Simulation summary

At the PBEsol level, cubic TaBaO3 (Pm-3m) shows a V/N of 13.6 Å^3/atom.
According to MACE-MPA-0 (machine-learned potential), orthorhombic Nb3TaC2N2 (Pmm2) (1 + 1 superlattice) has a V/N of 11.1 Å^3/atom.
At the r2SCAN level, trigonal Hg2TeSe (P3m1) (2 + 2 superlattice) shows a V/N of 32.6 Å^3/atom.
According to optB88-vdW, hexagonal yttrium(III) oxide (P-3m1) has a V/N of 13.7 Å^3/atom. In the lab, Y2O3 (Ia-3) shows a volume of 14.91 Å³/atom (diffraction).
At the PET-OMat-S (machine-learned potential) level, monoclinic SnGe3Se4 (Cm) shows a V/N of 25.1 Å^3/atom.
According to r2SCAN, orthorhombic SnSr6GeO2 (Pmma) (2 + 2 superlattice) has a V/N of 26.5 Å^3/atom.
According to optB88-vdW, SrCaN (P2/c) (2 + 2 superlattice) has a V/N of 26.4 Å^3/atom.
At the PBE level, Li2SrTaNbO7 (I4mm) (1 + 1 superlattice) shows a V/N of 12.1 Å^3/atom.
At the PET-OMAD-S (machine-learned potential) level, tetragonal AuAg (P4/mmm) (3 + 3 superlattice) shows a V/N of 16.8 Å^3/atom.
According to PBE, monoclinic Ni6MoCr (P2_1/m) (2 + 2 superlattice) (remark: not the ground state) has a V/N of 11.5 Å^3/atom.
At the PBE level, tetragonal RhPd (P4/mmm) (1 + 1 superlattice) shows a V/N of 14.7 Å^3/atom.
According to r2SCAN, orthorhombic WTaCN (Pmm2) has a V/N of 10.7 Å^3/atom.
At the PET-MAD-S 1.6 (machine-learned potential) level, monoclinic Al2VTaSc2As2 (Pm) (1 + 1 superlattice) shows a V/N of 17.0 Å^3/atom.
At the PBE level, tetragonal CuCo (P4/nmm) (2 + 2 superlattice) shows a V/N of 11.5 Å^3/atom.
At the PET-OMat-S (machine-learned potential) level, rock-salt HfN (Fm-3m) shows a V/N of 11.6 Å^3/atom. Experiment gives it a volume of 11.53 Å³/atom (diffraction).
At the PET-MAD-S 1.6 (machine-learned potential) level, monoclinic Hg2CdZnS4 (Pm) (2 + 2 superlattice) shows a V/N of 24.2 Å^3/atom.
According to r2SCAN, tetragonal PrSbTe (P4/nmm) (remark: doubtful: the cell isn't fully relaxed) has a V/N of 29.9 Å^3/atom.
According to PBE, rhombohedral IrCo (R-3m) (2 + 2 superlattice) has a V/N of 13.0 Å^3/atom.
According to LDA, monoclinic Ni3CoSi8 (C2/m) has a V/N of 12.6 Å^3/atom.
According to Stillinger-Weber (force field), rhombohedral Zn2Hg2TeSSe2 (R3m) (1 + 1 superlattice) has a V/N of 25.8 Å^3/atom.
At the MACE-MPA-0 (machine-learned potential) level, tetragonal MoReW6 (P-4m2) (1 + 1 superlattice) shows a V/N of 16.1 Å^3/atom.
According to PBE, Ta2NbVC2 (P3m1) (1 + 1 superlattice) has a V/N of 13.3 Å^3/atom.
According to PET-MAD-S 1.6 (machine-learned potential), rhombohedral Y2CF (R-3m) has a V/N of 16.5 Å^3/atom.
At the PBE level, monoclinic Mg4S2SeTe (Pm) shows a V/N of 26.5 Å^3/atom.